Computed values

Within GGA-PBEsol, CaMnO2 in Pmmn is found to have a V/N of 11.9 Å³ per atom.

AgCuInGaSe₄ in #82 was studied in r2SCAN+rVV10, where its V/N equals 24.3 Å³ per atom.

Within r2SCAN+rVV10, RbK₂Ag₃As₂ in #166 is found to have a V/N of 27.4 Å³ per atom.

YCoAl in #63 was studied in GGA-PBE, where its V/N equals 17.4 Å³ per atom.

Ba₈PdP in #12 (treated as non-magnetic) was studied in r²SCAN, where its V/N equals 55.5 Å³ per atom.

HfNiIr₂ in #123 was studied in r²SCAN, where its V/N equals 14.5 Å³ per atom.

EuInGeH in #156 was studied in r²SCAN, where its V/N equals 20.8 Å³ per atom.

Within r²SCAN, Rb₃FeO₃ in #176 is found to have a V/N of 23.3 Å³ per atom.

Within r²SCAN, Ba₃Os₂Tc₂O₁₂ in #166 is found to have a V/N of 13.1 Å³ per atom.

HfFe₃Ir₈ in #189 was studied in r²SCAN, where its V/N equals 14.3 Å³ per atom.

Within GGA-PBE, UScBi₂ in #166 is found to have a V/N of 29.8 Å³ per atom.

CsBrO4 in I41/amd was studied in r²SCAN, where its V/N equals 20.2 Å³ per atom. As measured, CsBrO4 (I41/amd) has a volume of 20.42 Å³/atom (diffraction).

Within GGA-PBE, ThUCoRu5 in P4/mmm is found to have a V/N of 16.3 Å³ per atom.

Within r²SCAN, NaClO4 in F-43m is found to have a V/N of 25.7 Å³ per atom. Measurements on NaClO4 (Cmcm) find a volume of 13.58 Å³/atom (diffraction).

Y₁₂Mg₃Pd₂ in #139 was studied in r²SCAN, where its V/N equals 29.0 Å³ per atom.

Within r2SCAN+U, NaGdTiO₄ in #62 is found to have a V/N of 14.6 Å³ per atom.

Within r2SCAN+rVV10, Tl₂SiCl₆ in #186 is found to have a V/N of 24.5 Å³ per atom.

Ca2SBr2 in P63/mmc was studied in r2SCAN+rVV10, where its V/N equals 28.1 Å³ per atom.

BaCaMn2O6 in C2221 was studied in r2SCAN+U, where its V/N equals 12.0 Å³ per atom.

TiFe in #65 was studied in r²SCAN, where its V/N equals 13.3 Å³ per atom. When TiFe (Pm-3m) is measured, the volume is 13.18 Å³/atom (diffraction).

UAuSb₂ in #129 was studied in r²SCAN, where its V/N equals 24.7 Å³ per atom.

Within r2SCANh, K₂Ru(NO)(NO₂)₂Cl₃ in #11 is found to have a V/N of 19.0 Å³ per atom. In the lab, K2Ru(NO)(NO2)2Cl3 (P-1) shows a volume of 18.68 Å³/atom (diffraction).

Li₄SmHgTl₄ in #83 was studied in r²SCAN, where its V/N equals 22.0 Å³ per atom.

cubic spinel CaFe₂O₄ was studied in r2SCAN+U, where its V/N equals 12.2 Å³ per atom.